DFT-r2SCAN predicts that Mg substituting for In in In2AlSb3 (Cm) (1 in 10) has a lattice parameter a of 7.834 Å, a lattice parameter b of 13.63 Å, a c of 4.515 Å, a ⟨d⟩ from the doped site to its 4 NNs of 2.792 Å and a change in cell volume per atom of -0.380 %. WC gives RhIn4 (P4/mmm, no. 123) a near-Fermi-level density of states (DOS, window half-width ≈ 0.2 eV) of 0.533 states/eV per atom. DFT-PBEsol predicts that Zr2TiN (100) (Immm, no. 71) (8.2 Å film) has a near-Fermi-level density of states (DOS, window half-width ≈ 0.2 eV) of 0.968 states/eV per atom. SevenNet-l3i5 (machine-learned potential) gives SrPb5Te6 (P-31m, no. 162) a heat of formation of -0.60 eV/atom. DFT-HSE06 gives KBi2SbO6 (R3) a calculated widest DOS gap near the Fermi level EF of 3.809 eV and a calculated E_gap (HOMO-LUMO) of 3.809 eV. DFT-r2SCAN gives a Hf_W center in Ta2W2Mo (R-3m, no. 166) (1 in 14) a lattice parameter a of 4.565 Å, a c of 13.84 Å, a ⟨d⟩ from the doped site to its 8 NNs of 2.835 Å and a change in cell volume per atom of 0.795 %. vdW-DF2 predicts that the (010) surface of La4AuBr5 (C2/m) (4.1 Å film) has a near-Fermi-level density of states (DOS, window half-width ≈ 0.2 eV) of 0.645 states/eV per atom. DFT-r2SCAN predicts that Sc5IrNi4 (101) (P4/mmm, no. 123) (9.2 Å film) has a near-Fermi-level density of states (DOS, window half-width ≈ 0.2 eV) of 0.686 states/eV per atom. PBEsol+DMFT gives Nb2V3Mo2 (10-11) (R-3m, no. 166) (7.5 Å film) a largest local d moment surviving at long times in the paramagnet of 0.454 μ_B, a maximum short-time (τ = 0) d-shell moment of 1.974 μ_B and a quasiparticle mass renormalization of 1.296. DFT-PBEsol predicts that NbW2MoS8 (P1, no. 1) has a near-Fermi-level density of states (DOS, window half-width ≈ 0.4 eV) of 0.281 states/eV per atom. HSE06+D3(BJ) predicts that a Sb_Te center in ZrOTe (P4/nmm, no. 129) (1 in 8) has a calculated widest DOS gap near the Fermi level EF of 0.571 eV and a calculated E_gap (HOMO-LUMO) of 0.000 eV. DFT-HSE06 predicts that a neutral Cu_Sn center (next to 2 Au, 2 Cu and 8 Pd) in Pd6AuCu2Sn3 (Pmmm, no. 47) (24-atom cell) has a near-Fermi-level density of states (DOS, window half-width ≈ 0.4 eV) of 0.260 states/eV per atom. GAM gives RaSr3S4 (Cmmm) an arithmetic mean of the Voigt and Reuss shear moduli of 28.42 GPa, an aggregate Young's modulus Y (VRH) of 70.13 GPa and a ν (Hill average) of 0.234. r2SCAN+D3(BJ) predicts that a sheet of Al2Se5 (C2/m) (1 layer) has a VBM depth below vacuum of 5.70 eV. SevenNet-0 (machine-learned potential) predicts that CoNi3Cu3 (R3m, no. 160) has a minimum optical phonon frequency ω_min at the Γ point (imaginary modes negative) of 45.39 cm^-1. HISS predicts that an Al_Ta center in wolframite-type GaTaO4 (1 in 4) (remark: doubtful) has a calculated widest DOS gap near the Fermi level EF of 3.159 eV. When undoped GaTaO4 (P2/c) is measured, the band gap is 4.61 eV (powder, diffuse reflectance). DFT-PBEsol gives MgZn3O4 (Cmcm) a volume of 12.3 Å^3/atom. DFT-r2SCAN gives Be substituting for Cu in Pt2CuAl (P4/mmm) (1 in 8) a near-Fermi-level density of states (DOS, window half-width ≈ 0.4 eV) of 0.207 states/eV per atom. vdW-DF-C09 predicts that a slab cut parallel to the (100) plane of ZrVSb (about 8 Å thick (on the ordered crystal's own axes)) has a work function Φ of 3.95 eV. DFT-PBEsol gives TiIr2 (Pnma, no. 62) a near-Fermi-level density of states (DOS, window half-width ≈ 0.4 eV) of 0.640 states/eV per atom. r2SCAN+SOC predicts that HfTa5Mo4 (101) (P4/mmm, no. 123) (6.3 Å film) has a work function Φ of 3.82 eV. DFT-r2SCAN predicts that Zr2Ag3 (P4/nmm, no. 129) has a near-Fermi-level density of states (DOS, window half-width ≈ 0.2 eV) of 0.600 states/eV per atom. DFT-r2SCAN predicts that the (010) surface of Ru5Rh (Cm) (8.1 Å film) has a specific surface energy of 3.51 J m-2. DFT-PBEsol gives a Si_In center (site 3 of 4) in In7P6As (Imm2, no. 44) (1 in 14) (remark: doubtful) a substitutional energy of 0.88 eV. DFT-PBEsol gives Mg2CdHgZn2Te6 (C2, no. 5) a heat of formation of -0.48 eV/atom. DFT-PBEsol gives a P_O center (next to 2 Cu and 1 V) in MgCu2V2O8 (C2/m, no. 12) (1 in 16) (remark: not the ground state) a substitutional energy of 3.37 eV. r2SCAN+D3(BJ) predicts that Se substituting for I (site 3 of 3) in Ba4PI5 (P-1) (1 in 15) (remark: doubtful: it includes the strain energy of another functional's geometry) has a substitutional energy of 1.34 eV. DFT (LDA) predicts that a Pb_In center (site 1 of 2) in In4Al3N7 (I-4m2, no. 119) (25% Pb) (remark: doubtful) has a total spin moment ms of the cell of 0.126 μ_B and a largest on-site spin moment of 0.046 μ_B. DFT-HSE06 predicts that a Hg_Al center in Ca2Ni3AlSi4 (P-4m2, no. 115) (1 in 4) (remark: doubtful: it includes the strain energy of another functional's geometry) has a substitutional energy of 1.20 eV. r2SCAN+D3(BJ) gives a Te_Br center in a sheet of ordered ScOCl0.5Br0.5 (1 in 4) (remark: doubtful) an electron affinity (EA) of 6.01 eV. DFT-HSE06 gives S substituting for P in PdWP2 (P63/mmc) (1 in 16) a near-Fermi-level density of states (DOS, window half-width ≈ 0.4 eV) of 0.199 states/eV per atom. SOGGA11 predicts that a neutral Ag_Zn center in Ag2ZnCl4 (I-4, no. 82) (35-atom cell, from the pure elements) (remark: doubtful: it includes the strain energy of another functional's geometry) has an energy of formation of 2.82 eV.